DFT (PBEsol) gives VS$_{2}$ (vanadium disulfide) (Pbcn) a ρ of 4.044 g cm⁻³, an average nearest-neighbor distance ⟨d$_{NN}$⟩ of 2.239 angstrom, a cell parameter a of 5.154 angstrom, a unit cell dimension b of 6.621 angstrom, a cell length c of 5.539 angstrom and a minimum nearest-neighbour distance for V of 2.239 angstrom. DFT (PBEsol) gives NaCsGeBr$_{6}$ (F-43m) a ρ of 3.697 g cm⁻³, an average nearest-neighbor distance ⟨d$_{NN}$⟩ of 2.686 angstrom, a cell parameter a of 10.84 angstrom and a mean distance between the Br site and its first-shell neighbors of 2.487 angstrom. DFT (PBE) predicts that MnFe4Pt2Ni3 (P4mm) has a ρ of 11.08 g cm⁻³, an average nearest-neighbor distance ⟨d$_{NN}$⟩ of 2.564 angstrom, a cell parameter a of 2.662 angstrom, a cell length c of 17.85 angstrom and a Pt-site bond length averaged over the 12 nearest neighbours of 2.688 angstrom. DFT (PBEsol) predicts that LiFeS$_{2}$ (C2/m) (remark: not the ground state) has a ρ of 3.771 g cm⁻³, an average nearest-neighbor distance ⟨d$_{NN}$⟩ of 2.343 angstrom, a cell parameter a of 5.837 angstrom, a unit cell dimension b of 3.382 angstrom, a cell length c of 5.994 angstrom and a ∠(a, c) of the conventional cell of 109.1 °. DFT (PBEsol) gives CuBiS$_{3}$ (C2/m) (at 6 GPa) a ρ of 6.189 g cm⁻³, an average nearest-neighbor distance ⟨d$_{NN}$⟩ of 2.282 angstrom and a minimum nearest-neighbour distance for Bi of 2.547 angstrom. DFT (PBEsol) predicts that In2Sc3N5 (C2/m) has a ρ of 6.130 g cm⁻³, an average nearest-neighbor distance ⟨d$_{NN}$⟩ of 2.229 angstrom, a cell parameter a of 10.17 angstrom, a unit cell dimension b of 4.547 angstrom, a cell length c of 7.173 angstrom and a ∠(a, c) of the conventional cell of 134.8 °. DFT (PBEsol) predicts that NbNi (P-6m2) has a ρ of 8.936 g cm⁻³, an average nearest-neighbor distance ⟨d$_{NN}$⟩ of 2.662 angstrom, a cell parameter a of 2.763 angstrom, a cell length c of 4.261 angstrom and a Ni-site bond length averaged over the 12 nearest neighbours of 2.712 angstrom. DFT (PBE) predicts that Zr2SnHfO8 (I-42m) has a ρ of 7.230 g cm⁻³, an average nearest-neighbor distance ⟨d$_{NN}$⟩ of 2.049 angstrom, a cell parameter a of 5.123 angstrom, a cell length c of 10.63 angstrom and a Hf-site bond length averaged over the 4 nearest neighbours of 2.150 angstrom. DFT (PBEsol) predicts that zinc-blende ZnS (F-43m) (-1.2% biaxial strain in the (001) plane) has a ρ of 4.247 g cm⁻³, an average nearest-neighbor distance ⟨d$_{NN}$⟩ of 2.313 angstrom, a shortest bond length from Zn to its first coordination sphere of 2.313 angstrom, a distance from Zn to its farthest first-shell neighbor of 2.313 angstrom and a (001) out-of-plane strain of 1.447 %. Experiment gives unstrained ZnS (β, F-43m) a density of 4.09 g/cm³ (300 K). DFT (PBE) predicts that FeNiO2 (Imma) has a ρ of 6.224 g cm⁻³, an average nearest-neighbor distance ⟨d$_{NN}$⟩ of 2.117 angstrom, a cell parameter a of 6.020 angstrom, a unit cell dimension b of 8.572 angstrom and a cell length c of 6.061 angstrom. DFT (PBEsol) predicts that TaSi$_{3}$CGe$_{3}$ (Pmm2) has a ρ of 6.604 g cm⁻³, an average nearest-neighbor distance ⟨d$_{NN}$⟩ of 2.223 angstrom, a cell parameter a of 3.339 angstrom, a unit cell dimension b of 7.847 angstrom, a cell length c of 4.752 angstrom and a Ta-site bond length averaged over the 4 nearest neighbours of 2.750 angstrom. DFT (PBEsol) gives SrCaTi2O6 (Imm2) a ρ of 4.622 g cm⁻³, an average nearest-neighbor distance ⟨d$_{NN}$⟩ of 2.025 angstrom, a cell parameter a of 5.457 angstrom, a unit cell dimension b of 7.672 angstrom, a cell length c of 5.482 angstrom and a Ca-site bond length averaged over the 12 nearest neighbours of 2.734 angstrom. DFT (PBEsol) gives FeCoPdNi (Pmmm) a ρ of 9.851 g cm⁻³, an average nearest-neighbor distance ⟨d$_{NN}$⟩ of 2.528 angstrom, a cell parameter a of 3.566 angstrom, a unit cell dimension b of 3.585 angstrom, a cell length c of 3.690 angstrom and a Pd-site bond length averaged over the 12 nearest neighbours of 2.556 angstrom. r2SCAN meta-GGA predicts that Al4PAs3 (Pmm2) has a ρ of 3.394 g cm⁻³, an average nearest-neighbor distance ⟨d$_{NN}$⟩ of 2.416 angstrom, a cell parameter a of 3.977 angstrom, a unit cell dimension b of 7.955 angstrom, a cell length c of 5.623 angstrom and an Al-site bond length averaged over the 4 nearest neighbours of 2.436 angstrom. DFT (PBEsol) predicts that Li$_{3}$Au (Fm-3m) has a ρ of 6.039 g cm⁻³. DFT (PBE) predicts that Ga$_{3}$AlP$_{2}$As$_{2}$ (Fmm2) has a ρ of 4.185 g cm⁻³, an average nearest-neighbor distance ⟨d$_{NN}$⟩ of 2.417 angstrom, a cell parameter a of 7.950 angstrom, a unit cell dimension b of 7.951 angstrom and a cell length c of 22.50 angstrom. DFT (PBEsol) gives Ta2NbN3 (P-62m) a ρ of 12.25 g cm⁻³, an average nearest-neighbor distance ⟨d$_{NN}$⟩ of 2.082 angstrom, a cell parameter a of 5.184 angstrom, a cell length c of 2.895 angstrom and a Nb-site bond length averaged over the 3 nearest neighbours of 2.046 angstrom. DFT (PBEsol) gives half-Heusler MgCuSb (+1.5% biaxial strain in the (001) plane) a ρ of 5.836 g cm⁻³, an average nearest-neighbor distance ⟨d$_{NN}$⟩ of 2.686 angstrom, a shortest bond length from Mg to its first coordination sphere of 2.686 angstrom, a distance from Mg to its farthest first-shell neighbor of 2.686 angstrom and a (001) out-of-plane strain of -1.235 %. DFT-LDA predicts that AgI (Fm-3m) has a ρ of 7.599 g cm⁻³, an average nearest-neighbor distance ⟨d$_{NN}$⟩ of 2.949 angstrom, a cell parameter a of 5.899 angstrom and an I-site bond length averaged over the 6 nearest neighbours of 2.949 angstrom. Experiment gives AgI (cubic) a density of 5.67 g/cm³. DFT (PBEsol) gives Sn$_{2}$CdHgTe$_{4}$ (Cm) a ρ of 7.139 g cm⁻³, an average nearest-neighbor distance ⟨d$_{NN}$⟩ of 2.830 angstrom, a cell parameter a of 15.76 angstrom, a unit cell dimension b of 4.424 angstrom, a cell length c of 7.187 angstrom and a ∠(a, c) of the conventional cell of 100.1 °. DFT (PBE) predicts that CoCu (C2/m) has a ρ of 8.925 g cm⁻³, an average nearest-neighbor distance ⟨d$_{NN}$⟩ of 2.448 angstrom, a cell parameter a of 8.307 angstrom, a unit cell dimension b of 2.496 angstrom, a cell length c of 4.454 angstrom and a ∠(a, c) of the conventional cell of 99.24 °. DFT (PBE) predicts that AgScF$_{4}$ (R-3m) has a ρ of 4.625 g cm⁻³, an average nearest-neighbor distance ⟨d$_{NN}$⟩ of 2.177 angstrom, a cell parameter a of 3.791 angstrom, a cell length c of 19.80 angstrom and an Ag-site bond length averaged over the 8 nearest neighbours of 2.616 angstrom. DFT (PBE) gives Ti$_{2}$V$_{2}$Si$_{3}$Ni (Pm) a ρ of 5.060 g cm⁻³, an average nearest-neighbor distance ⟨d$_{NN}$⟩ of 2.427 angstrom, a cell parameter a of 5.010 angstrom, a unit cell dimension b of 3.557 angstrom, a cell length c of 6.281 angstrom and a ∠(a, c) of the conventional cell of 93.02 °. DFT (PBEsol) gives Ni4AgCuSb2 (Pm) a ρ of 9.770 g cm⁻³, an average nearest-neighbor distance ⟨d$_{NN}$⟩ of 2.549 angstrom, a cell parameter a of 4.825 angstrom, a unit cell dimension b of 4.238 angstrom, a cell length c of 5.402 angstrom and a ∠(a, c) of the conventional cell of 91.73 °. r2SCAN meta-GGA gives Ta$_{2}$S$_{5}$ (I4/mmm) (at 3 GPa) a ρ of 3.853 g cm⁻³, an average nearest-neighbor distance ⟨d$_{NN}$⟩ of 2.290 angstrom and a minimum nearest-neighbour distance for Ta of 2.235 angstrom. PBE+D3(BJ) predicts that MgCl$_{2}$ (magnesium chloride) (Fm-3m) has a ρ of 2.548 g cm⁻³, an average nearest-neighbor distance ⟨d$_{NN}$⟩ of 2.721 angstrom, a cell parameter a of 6.284 angstrom and a minimum nearest-neighbour distance for Mg of 2.721 angstrom. Measurements on MgCl2 (chloromagnesite, R-3m) find a density of 2.325 g/cm³. r2SCAN meta-GGA gives GeSiS$_{2}$Se$_{2}$ (P1) (P1 order with 67% unlike pairs) a ρ of 3.529 g cm⁻³ and an average nearest-neighbor distance ⟨d$_{NN}$⟩ of 2.200 angstrom. DFT (PBEsol) predicts that FeMnNiPt (P4/mmm) has a ρ of 12.12 g cm⁻³, an average nearest-neighbor distance ⟨d$_{NN}$⟩ of 2.529 angstrom, a cell parameter a of 3.781 angstrom, a cell length c of 6.989 angstrom and a Mn-site bond length averaged over the 12 nearest neighbours of 2.608 angstrom. PBE+D3(BJ) predicts that beta-gallium selenide (P6$_{3}$/mmc) has a ρ of 5.032 g cm⁻³, an average nearest-neighbor distance ⟨d$_{NN}$⟩ of 2.460 angstrom, a cell parameter a of 3.771 angstrom, a cell length c of 15.94 angstrom and a minimum nearest-neighbour distance for Ga of 2.443 angstrom. Experimentally, it has a density of 5.03 g/cm³ (hexagonal) and a = 3.742 Å (β (GaS type), β assignment uncertain). DFT (PBE) gives MnP-type nickel monosilicide (Pnma) a ρ of 5.881 g cm⁻³, an average nearest-neighbor distance ⟨d$_{NN}$⟩ of 2.288 angstrom, a cell parameter a of 5.148 angstrom, a unit cell dimension b of 3.395 angstrom, a cell length c of 5.608 angstrom and a Si-site bond length averaged over the 6 nearest neighbours of 2.359 angstrom. Experimentally, NiSi (Pnma) has a density of 5.86 g/cm³ (B31 (MnP type)) and a = 5.173, b = 3.338, c = 5.605 Å (diffraction, on the paper's own axes). DFT (PBE) predicts that KBiTi$_{2}$O$_{6}$ (Amm2) has a ρ of 5.734 g cm⁻³, an average nearest-neighbor distance ⟨d$_{NN}$⟩ of 1.999 angstrom, a cell parameter a of 7.809 angstrom, a unit cell dimension b of 5.613 angstrom, a cell length c of 5.812 angstrom and a Bi-site bond length averaged over the 12 nearest neighbours of 2.784 angstrom. Experiment gives K0.5Bi0.5TiO3 (alloy, tetragonal, P4mm) a density of 5.77 g/cm³ (ceramic, 298 K, X-ray density, powder XRD Rietveld). rVV10 gives PtGe$_{4}$STe$_{4}$ (Cm) a ρ of 6.371 g cm⁻³, an average nearest-neighbor distance ⟨d$_{NN}$⟩ of 2.708 angstrom, a cell parameter a of 7.978 angstrom, a unit cell dimension b of 4.064 angstrom, a cell length c of 16.83 angstrom and a ∠(a, c) of the conventional cell of 100.9 °.